Simulation summary

compound; space group; system; theory; remark; result; experiment
ruthenium ditelluride (RuTe2); Pa-3; V_Ru center; r2SCAN with HSE06 band edges; further charges may be stable; free-to-bound emission linewidth at 300 K (hole capture in charge state +1) 0.19 eV; -
L21 Co2ZnGe (110); -; Co2ZnGe termination above Co2ZnGe; r2SCAN; -; site-projected magnetic moment of the outermost Co atoms 1.36 μ_B; -
Ga2GeSe; I-42d; Ge_Ga center; HSE06; -; "ε(+1/0) − Ev 1.20 eV; Ec − ε(+1/0) 0.00 eV"; -
SrZnPF; P4/nmm; V_F[0] center, F-rich; r2SCAN; -; defect formation energy (no ionic relaxation) 6.92 eV; -
In2TeO6; P321; (11-20) surface, ending in In over 4 O, from the bulk band edges; HSE06; -; conduction band minimum below the vacuum level 4.63 eV; -
Sr3GaN3; P63/m; N_Ga center; r2SCAN with HSE06 band edges; -; "zero-phonon line energy E_ZPL for capture of a hole by the defect with charge 0 1.11 eV; Franck-Condon shift dFC for capture of a hole by a center of charge 0 0.42 eV; mean energy of the phonons coupled to hole capture by a centre of charge 0 43 meV; lower limit on the Huang–Rhys factor for hole capture by a center of charge 0 10.0; classical activation energy for non-radiative capture of a hole by the defect with charge 0 0.28 eV; emission maximum assuming radiative hole capture by a center of charge 0 0.69 eV"; -
Ta3AlC2 MAX phase (0001); -; Al termination above Ta and, on the other side, Ta termination above C; r2SCAN; -; "average surface energy 2.62 J/m²; average of the principal surface stresses (mean of both faces, tension positive) 1.3 N/m"; -
RhSbAs; P21/c; O_As center; r2SCAN with HSE06 band edges; further charges may be stable; "zero-phonon line energy E_ZPL for capture of a hole by the defect with charge -1 0.38 eV; Franck-Condon shift dFC for capture of a hole by a center of charge -1 0.17 eV; mean energy of the phonons coupled to hole capture by a centre of charge -1 14 meV; lower limit on the Huang–Rhys factor for hole capture by a center of charge -1 12.2; classical activation energy for non-radiative capture of a hole by the defect with charge -1 0.06 eV"; -
CuZn2InSe4; I-42m; -; r2SCAN; -; average volume per atom 23.6 Å³ per atom; -
zinc-blende InP; F-43m; Sn on In's site next to interstitial H; HSE06; -; "ε(+2/0) − Ev 0.75 eV; Ec − ε(+2/0) 0.60 eV"; -
Hg0.257Zn0.743Te; F-43m; disordered solid solution; r2SCAN+rVV10; -; "alloy formation energy relative to the end members 7.5 meV per atom; enthalpic interaction parameter 0.078 eV per shared site; calculated density 6.38 g/cc; excess volume relative to Vegard's law -0.3 %"; -
Y6RhTe2 (101); Pnma; Y termination above half a plane of Y, Rh, Y, Te and Y; r2SCAN+rVV10; -; workfunction 3.19 eV; -
La5Si3; I4/mcm; (112) surface, ending in half a plane of La over La; r2SCAN; -; workfunction 2.55 eV; -
Mn2Ga5 (110); P4/mbm; MnGa2 termination above 2 Ga; r2SCAN; -; workfunction 4.41 eV; -
CoTa2Se6; P-1; -; r2SCAN+rVV10; -; "shortest Co–Se distance 2.33 Å; shortest Ta–Se distance 2.59 Å"; -
X2-yttrium oxyorthosilicate; -; As_Si center, in the growth that favours it most; r2SCAN with HSE06 band edges; -; "defect formation energy ΔHD,q (q = +1, EF = EV) -2.65 eV; defect formation energy ΔHD,q (q = 0, EF = EV) 1.82 eV; defect formation energy ΔHD,q (q = -1, EF = EV) 5.45 eV; defect formation energy ΔHD,q (q = -2, EF = EV) 11.08 eV; defect formation energy ΔHD,q (q = -3, EF = EV) 15.97 eV"; -
NbFe4Ru; F-43m; (110) surface, ending in half a plane of Fe over NbFe2Ru; r2SCAN; -; Fe surface-atom displacement along the outward normal, referenced to the slab center -0.08 Å; -
CoTiWO6 (0001); P-31c; half a plane of Co termination above 3 O; r2SCAN+U; -; Co surface-atom displacement along the outward normal, referenced to the slab center -0.70 Å; -
La2NiRh2; Cmce; (110) surface, ending in half a plane of Ni over LaRh; r2SCAN; -; Ni surface-atom displacement along the outward normal, referenced to the slab center -0.61 Å; -
barium diselenide (BaSe2); I41/amd; -; r2SCAN+rVV10; -; average volume per atom 32.9 Å³ per atom; BaSe2 (C2/c): volume = 33.10 Å³/atom (diffraction)
Sr2GeF8; C2/m; (20-1) surface, ending in F over F and Sr, from the bulk band edges; HSE06; -; ionization potential (IP) 10.75 eV; -
GaAlO3; Pna21; Mg_Al center, site 4a at 0.19 0.16 0.41, in the growth that favours it most; r2SCAN with HSE06 band edges; further charges may be stable; E_form (EF at midgap) 0.70 eV; -
Cu2Ga2TeS3 (11-1); C2; CuGaTeS termination above Ga, from the bulk band edges; HSE06; -; conduction band minimum below the vacuum level 4.08 eV; -
florenskyite (TiFeP); -; Mn as a dilute alloying solute; r2SCAN; it replaces Fe; "enthalpy of dissolution per solute atom at saturation -0.03 eV; solute-induced volume change 1.2 Å³ per solute atom; impurity moment μ_imp 2.4 μ_B"; -
BaSr2AlO4F (112); I4/mcm; half a plane of Ba2Sr2O2 termination above 2 O, from the bulk band edges; HSE06; -; conduction band minimum below the vacuum level -2.57 eV; -
Co0.25Sc0.75Pt3; Pm-3m; random alloy; r2SCAN; -; average volume per atom 15.5 Å³ per atom; -
stannite Ag2CdSnS4; -; F_S center; HSE06; further charges may be stable; "ε(+1/-1) − Ev 1.21 eV; Ec − ε(+1/-1) 0.10 eV"; -
rutile GeO2; P42/mnm; N on O's site; HSE06; "N_O(+5) can rearrange into a lower defect; N_O(+5) may not be converged; the host may rearrange around N_O(+5); shallow levels aren't counted"; highest stable charge state q_max 5 e; -
cubic tricalcium dinitride; -; -; r2SCAN; -; "distance to the convex hull 0.0 meV per atom; E_coh 4.12 eV atom⁻¹; calculated density 2.66 g/cc"; density = 2.63 g/cm³ (288 to 298 K)
ZnCoPdO4; Imma; (101) surface, ending in Co over Zn, from the bulk band edges; r2SCAN; -; conduction band minimum below the vacuum level 2.98 eV; -
NaDySe2; R-3m; V_Se center, in the growth that favours it most; r2SCAN+rVV10 with HSE06 band edges; further charges may be stable; E_form (EF at midgap) 0.10 eV; -
Co2Sn3Te3 (01-12); R-3; half a plane of Sn termination above 2 Te, from the bulk band edges; r2SCAN; -; ionization potential (IP) 4.86 eV; -